Simulation summary

Q: What does GGA-PBE give for ordered Cd₀.₅Zn₀.₅O (space group P3m1) (+1.5% biaxial strain in the (0001) plane) (remark: without LO-TO splitting)?
A: The top zone-centre optical mode is 496 1/cm.

Q: What does DFT-LDA give for hexagonal GaInO₃ (space group P6₃/mmc) (remark: without LO-TO splitting)?
A: The top zone-centre optical mode is 673 1/cm.

Task: estimate the GGA-PBEsol result for ordered Mg₀.₅Zn₀.₅Te (space group P3m1) (remark: without LO-TO splitting).
Answer: top zone-centre optical mode 263 1/cm

Task: estimate the PET-OMat-S (machine-learned potential) result for CoCuAl₃ intermetallic (space group I4mm) (remark: without LO-TO splitting).
Answer: top zone-centre optical mode 319 1/cm

Q: What does DFT-LDA give for ordered Al₀.₅Ga₀.₅P (space group P-4m2) (-0.75% uniaxial strain along [110]) (remark: without LO-TO splitting)?
A: The top zone-centre optical mode is 449 1/cm.

Task: estimate the PET-OMAD-S (machine-learned potential) result for alpha′-Ag₃In (space group Pm-3m) (remark: without LO-TO splitting).
Answer: top zone-centre optical mode 157 1/cm

Q: What does PBE+D3(BJ) give for Cl₆PbSi (space group P312) (remark: without LO-TO splitting)?
A: The top zone-centre optical mode is 381 1/cm.

Task: estimate the GGA-PBE result for the niobium carbide Nb₂C (space group P-3m1) (-1% biaxial strain in the (0001) plane) (remark: without LO-TO splitting).
Answer: top zone-centre optical mode 618 1/cm

Task: estimate the r2SCAN meta-GGA result for hcp Ru (space group P63/mmc) (remark: without LO-TO splitting).
Answer: top zone-centre optical mode 260 1/cm

Q: What does PET-OMAD-S (machine-learned potential) give for Si (space group Ia-3) (+1% biaxial strain in the (001) plane) (remark: without LO-TO splitting)?
A: The top zone-centre optical mode is 457 1/cm.
As measured, unstrained Si (diamond cubic, Fd-3m) has a highest zone-centre phonon of 520 cm⁻¹ (single crystal, micro-Raman).

Q: What does PET-MAD-S 1.6 (machine-learned potential) give for the lanthanum niobium silicide LaNbSi₂ (space group Pmn2₁) (remark: without LO-TO splitting)?
A: The top zone-centre optical mode is 342 1/cm.

Task: estimate the MACE-MPA-0 (machine-learned potential) result for the aluminum scandium oxide AlSc₃O₆ (space group R3) (remark: without LO-TO splitting).
Answer: top zone-centre optical mode 642 1/cm

Task: estimate the GGA-PBE result for the gallium titanium tantalum oxide GaTiTaO₆ (space group P4₂nm) (remark: without LO-TO splitting).
Answer: top zone-centre optical mode 808 1/cm

Task: estimate the PET-OMAD-S (machine-learned potential) result for trigonal Te (space group P3₁21) (-2.25% uniaxial strain along [11-20], other dimensions held) (remark: without LO-TO splitting).
Answer: top zone-centre optical mode 121 1/cm
In the lab, unstrained Te (P3221) shows a highest zone-centre phonon of 142 cm⁻¹ (Raman).

Q: What does SevenNet-0 (machine-learned potential) give for ordered CdS₀.₂₅Se₀.₂₅Te₀.₅ (space group C2/m) (remark: without LO-TO splitting)?
A: The top zone-centre optical mode is 178 1/cm.

Task: estimate the GFN1-xTB (tight binding) result for N₈PbSi₅ (space group Pm) (remark: without LO-TO splitting).
Answer: top zone-centre optical mode 968 1/cm

Q: What does DFT-LDA give for the yttrium indium nitride YInN₂ (space group P3m1) (remark: without LO-TO splitting)?
A: The top zone-centre optical mode is 535 1/cm.

Q: What does r2SCAN meta-GGA give for NaSr2SiI (space group P4mm) (+2% uniaxial strain along [001], other dimensions held) (remark: without LO-TO splitting)?
A: The top zone-centre optical mode is 254 1/cm.

Task: estimate the GGA-PBEsol result for rock-salt BaS (space group Fm-3m) (+1% uniaxial strain along [001]) (remark: without LO-TO splitting).
Answer: top zone-centre optical mode 150 1/cm
Experiment gives unstrained BaS (Fm-3m) a highest zone-centre phonon of 150 cm⁻¹ (infrared reflection TO mode).

Q: What does PET-OMat-S (machine-learned potential) give for the titanium cobalt nickel silicide TiCoNiSi₆ (space group P3m1) (remark: without LO-TO splitting)?
A: The top zone-centre optical mode is 394 1/cm.

Task: estimate the PET-OMat-S (machine-learned potential) result for marcasite FeTe₂ (-3% uniaxial strain along [010], other dimensions held) (remark: without LO-TO splitting).
Answer: top zone-centre optical mode 281 1/cm

Q: What does MACE-MPA-0 (machine-learned potential) give for Al6C3O2 (space group R-3m) (remark: without LO-TO splitting)?
A: The top zone-centre optical mode is 739 1/cm.

Q: What does GFN1-xTB (tight binding) give for zinc-blende Si₀.₅Ge₀.₅ (+1.5% biaxial strain in the (001) plane) (remark: without LO-TO splitting)?
A: The top zone-centre optical mode is 323 1/cm.
Measurements on Si0.5Ge0.5 (diamond-type random alloy, Fd-3m) find a highest zone-centre phonon of 490 cm⁻¹ (film, 300 K, Raman scattering).

Q: What does optB86b-vdW give for In2GaPSb2 (space group I-4m2) (+2% uniaxial strain along [001]) (remark: without LO-TO splitting)?
A: The top zone-centre optical mode is 278 1/cm.

Q: What does GGA-PBEsol give for W₂Mo intermetallic (space group P-3m1) (-0.75% biaxial strain in the (0001) plane) (remark: without LO-TO splitting)?
A: The top zone-centre optical mode is 237 1/cm.

Task: estimate the r2SCAN meta-GGA result for ordered Mg₀.₂₅Zn₀.₇₅S₀.₅Se₀.₅ (space group P3m1) (remark: without LO-TO splitting).
Answer: top zone-centre optical mode 380 1/cm

Task: estimate the GGA-PBE result for rutile O₂Sn (+3% uniaxial strain along [001]) (remark: without LO-TO splitting).
Answer: top zone-centre optical mode 715 1/cm
Measurements on unstrained O2Sn (P42/mnm) find a highest zone-centre phonon of 781 cm⁻¹ (Raman).

Q: What does GGA-PBE give for Ge₃SSeTe (space group Cm) (remark: without LO-TO splitting)?
A: The top zone-centre optical mode is 231 1/cm.

Task: estimate the MACE-MPA-0 (machine-learned potential) result for IKO₄ (space group F-43m) (remark: without LO-TO splitting).
Answer: top zone-centre optical mode 797 1/cm

Task: estimate the WC result for half-Heusler FeSbTa (space group F-43m) (remark: without LO-TO splitting).
Answer: top zone-centre optical mode 277 1/cm

Q: What does GGA-PBE give for Li₂MgSn intermetallic (space group Fm-3m) (remark: without LO-TO splitting)?
A: The top zone-centre optical mode is 329 1/cm.

Task: estimate the DFT-LDA result for the lead bromide PbBr₂ (space group Cmce) (-0.5% biaxial strain in the (001) plane) (remark: without LO-TO splitting).
Answer: top zone-centre optical mode 157 1/cm